Computed values

formula; space group; case; method; remark; result; measured
GaAlB2N4; Pm, no. 6; (010) in-plane biaxial strain of +3%; DSH; -; calculated bandgap energy 5.3 eV; -
vacancy-ordered double perovskite Cs2TeCl6; -; -; mBEEF; -; E_f -1.6 eV per atom; -
Zr4S2TeSe5; P1, no. 1; -; r2SCAN+D3(BJ); -; average nearest-neighbor distance around Te (CN = 3) 2.891 Å; -
Ag5Al; P4/mmm, no. 123; under an applied pressure of 3 GPa; r²SCAN; without LO-TO splitting; maximum zone-center phonon frequency (no LO-TO splitting) 258 1/cm; -
SrCaAuAl; Amm2, no. 38; -; PBEsol; -; bulk modulus K 34 GPa; -
Nb5Pb; Cmmm; -; r2SCAN+SOC; -; volume per atom 19 A^3/atom; -
TaWMo2; C2/m, no. 12; -; r2SCAN+D3(BJ)-ATM+SOC; -; "density of states within about 0.2 eV of the Fermi energy 0.379 states/eV per atom; average vF 7.596 10⁵ m/s"; -
Ti2Al; P-62m, no. 189; -; SOGGA; -; density of states within about 0.2 eV of the Fermi energy 0.695 states/eV per atom; -
anatase HfO2; I4_1/amd, no. 141; [001] axis strained uniaxially by -2%; PET-OMAD-S+D3(BJ) (machine-learned potential); -; volume per atom 14 A^3/atom; unstrained HfO2 (P21/c): volume 11.53 Å³/atom (diffraction)
ZnAl2O4 spinel; -; biaxially strained by -3% in the (110) plane, cell otherwise fixed; SCAN0; -; calculated bandgap energy 7.5 eV; -
TiPtCu4; F-43m; +3% shear strain between [110] and [001]; EAM (force field); without LO-TO splitting; maximum zone-center phonon frequency (no LO-TO splitting) 410 1/cm; -
Cs2TaF4; Fmmm, no. 69; -; r²SCAN; -; E_f -2.3 eV per atom; -
Sc2Pt3Zn; P-3m1, no. 164; -; HSE06; -; calculated bandgap energy 0.0 eV; -
CoNiAgIr; Pmm2, no. 25; [010] axis strained uniaxially by +1%; SevenNet-l3i5 (machine-learned potential); -; "energy relative to the unstrained structure 0.969 meV per atom; uniaxial stress (tension positive) 2.260 GPa"; -
ScNbO4; F-43m, no. 216; -; SevenNet-0+D3(BJ) (machine-learned potential); -; volume per atom 29 A^3/atom; -
MoCu2; P4/mmm, no. 123; -; PBEsol; doubtful; average vF 4.442 10⁵ m/s; -
Sc3AlB8; P6/mmm, no. 191; -; PBEsol; -; calculated bandgap energy 0.0 eV; -
BaPb5Sr2Ta4O18; P-6; -; r2SCAN+rVV10; -; volume per atom 16 A^3/atom; -
Mg3ZnO2S2; C2, no. 5; -; r²SCAN; -; E_f -1.9 eV per atom; -
Sc2InGaN4; P4mm, no. 99; -; ωB97X; -; calculated direct band gap 6.416 eV; -
Y2NiIn; P4/mmm, no. 123; -; PBEsol; -; "second-order elastic constant C33 105.3 GPa; second-order elastic constant C44 37.94 GPa; orientationally averaged unscreened plasma frequency 4.646 eV; Drude ħω_p (ab-plane component) 4.634 eV; free-carrier plasma energy in the c direction 4.668 eV; ρ0λ averaged over transport directions 13.22 10⁻¹⁶ Ω m²"; -
LiCdIrH6; F-43m; -; r²SCAN; -; electron band mass 0.56 m₀; -
PbZnSe2; I-42d, no. 122; -; SCAN+rVV10; -; E_f -0.5 eV per atom; -
MnCo3Ga4; P4/mmm; -; r²SCAN; doubtful; "a-axis lattice constant 2.851 Å; unit-cell edge length c 12.02 Å; volumetric mass density 8.680 g/cm³; average nearest-neighbor distance ⟨dNN⟩ 2.492 Å"; -
WPd3; P6_3/mmc, no. 194; -; PET-OMat-S (machine-learned potential); without LO-TO splitting; maximum zone-center phonon frequency (no LO-TO splitting) 223 1/cm; -
Hf3Zr2S6Se4; P3m1; at 2 GPa; r2SCAN+D3(BJ); -; "a-axis lattice constant 3.663 Å; unit-cell edge length c 28.95 Å; volumetric mass density 6.054 g/cm³; average nearest-neighbor distance ⟨dNN⟩ 2.579 Å; minimum distance from Zr to its nearest neighbors 2.542 Å; maximum distance from Zr to its first-shell neighbors 2.671 Å"; -
WSn3S6Te2; P3m1, no. 156; -; r2SCAN+rVV10; -; "volumetric mass density 5.837 g/cm³; average nearest-neighbor distance ⟨dNN⟩ 2.636 Å; a-axis lattice constant 3.521 Å; unit-cell edge length c 26.16 Å; average Sn-site bond length (6 nearest neighbors) 2.703 Å"; -
Al; I4/mmm, no. 139; -; r²SCAN; -; "volumetric mass density 2.751 g/cm³; average nearest-neighbor distance ⟨dNN⟩ 2.789 Å; a-axis lattice constant 3.414 Å; unit-cell edge length c 2.796 Å; average Al-site bond length (10 nearest neighbors) 2.791 Å"; Al (fcc, Fm-3m): density 2.7 g/cm³
Cd2Hg2ZnS5; R3m, no. 160; -; r2SCAN+D4; -; calculated bandgap energy 0.6 eV; -
Ti3NbAl4; Pm; -; PBEsol; -; E_f -0.4 eV per atom; -
BaLaAuS2Se; Cmcm, no. 63; -; PET-MAD-S 1.6 (machine-learned potential); without LO-TO splitting; maximum zone-center phonon frequency (no LO-TO splitting) 254 1/cm; -
CaYPt2; P4/mmm, no. 123; -; OFR2; -; E_f -1.1 eV per atom; -